Calculated properties

r2SCAN gives Hf₂TiN₂ in R3̄m (+1.12% shear strain between [0001] and [1-100]) a wavenumber of the lowest-lying optical phonon at the Brillouin zone centre (negative if imaginary) of 83.92 1/cm.
r2SCAN predicts that Mg₆IrRh₂Cu₃ in C2/m (at 3 GPa) has a first-shell Mg bond distance (max.) of 3.132 Å and a volume change of -2.611 %.
r2SCAN+rVV10 gives YTiNi₄Ga₂ in P6̄m2 a mean atomic volume of 14.4 A^3/atom.
HSE06 predicts that magnesium hafnate (MgHfO₃) in R3c has a calculated band gap Eg of 6.93 eV.
r2SCAN+D3(BJ) predicts that Al2SSe2 in Imm2 has a mean atomic volume of 23.7 A^3/atom.
In experiments on CoPt3 (Pm-3m), the volume is 14.06 Å³/atom (diffraction). MEAM (force field) gives L12 CoPt₃ a mean atomic volume of 14.3 A^3/atom.
PBEsol gives B2 RuZr a DOS within ~0.2 eV of EF of 0.312 states/eV per atom and an average Fermi velocity of 6.832 10⁵ m/s.
SCAN gives Hg₂Sn₄Se₅Te in P3m1 (remark: doubtful: it includes the strain energy of another functional's geometry) a formation energy of -0.24 eV atom⁻¹.
GAM gives La₂PdCu in P4/mmm a DOS within ~0.2 eV of EF of 1.253 states/eV per atom, an average Fermi velocity of 3.049 10⁵ m/s, an unscreened plasma energy averaged over polarisation directions of 3.913 eV, a Drude ħω_p (ab-plane component) of 4.039 eV, a free-carrier plasma energy in the c direction of 3.648 eV and a ρ0λ averaged over transport directions of 12.03 10⁻¹⁶ Ω m².
PET-OMat-S (machine-learned potential) gives TaSi₄C₅ in Cm a wavenumber of the lowest-lying optical phonon at the Brillouin zone centre (negative if imaginary) of 67.70 1/cm.
WC gives Sc₃Zn₂Ge in P3̄m1 a DOS within ~0.2 eV of EF of 0.609 states/eV per atom.
DD-RSH-CAM predicts that InAl₃P₃As in Pm (on the lattice of GaAl3P3As) has a calculated band gap Eg of 2.18 eV.
AM05 gives Hf2AgGa in Fm-3m a DOS within ~0.2 eV of EF of 0.408 states/eV per atom and an average Fermi velocity of 2.376 10⁵ m/s.
r2SCAN predicts that SrZrP2O8 in C2/m has a lattice parameter along the a axis of 8.329 Å, a b-axis length of 5.339 Å, a unit-cell parameter c of 7.552 Å, a ρ of 3.650 g/cm3, an average nearest-neighbor distance ⟨dNN⟩ of 1.661 Å and a ∠(a, c) of the conventional cell of 92.26 °.
PBEsol predicts that BaPtSn₃ in I4mm has a DOS within ~0.2 eV of EF of 0.331 states/eV per atom.
PET-OMat-S+D3(BJ) (machine-learned potential) predicts that InGa₃Te₃Se in P3m1 (+0.75% biaxial strain in the (0001) plane) has a wavenumber of the lowest-lying optical phonon at the Brillouin zone centre (negative if imaginary) of 19.39 1/cm.
rev-vdW-DF2 gives BaSr₂Al₃Sn₃H₃ in R3 a calculated smallest valence-to-conduction band gap at the same k-point of 1.194 eV.
HSE06 predicts that Be₂Sn₂P₃Bi in C2 has a ρ of 5.267 g/cm3, an average nearest-neighbor distance ⟨dNN⟩ of 2.315 Å, a lattice parameter along the a axis of 12.47 Å, a b-axis length of 5.600 Å, a unit-cell parameter c of 5.599 Å and a ∠(a, c) of the conventional cell of 116.0 °.
HSE06 gives As₂STeSe in P2/m a calculated smallest valence-to-conduction band gap at the same k-point of 0.809 eV.
rSCAN predicts that B₂NP in Pmc2₁ has a formation energy of -0.44 eV atom⁻¹.
PBEsol predicts that NaMgP in P4/nmm has a mean atomic volume of 21.1 A^3/atom.
When unstrained ScB2 (P6/mmm) is measured, the band gap is 0 eV (a metal, no gap). HSE12s gives AlB2-type ScB2 in P6/mmm (+1.6% biaxial strain in the (0001) plane, other dimensions held) a calculated band gap Eg of 0.00 eV.
revTPSS gives Y₂RuZn in P4/mmm (remark: doubtful) an average Fermi velocity of 4.655 10⁵ m/s.
HSE06 predicts that LiCu₃ in Pm3̄m has a mean atomic volume of 12.2 A^3/atom.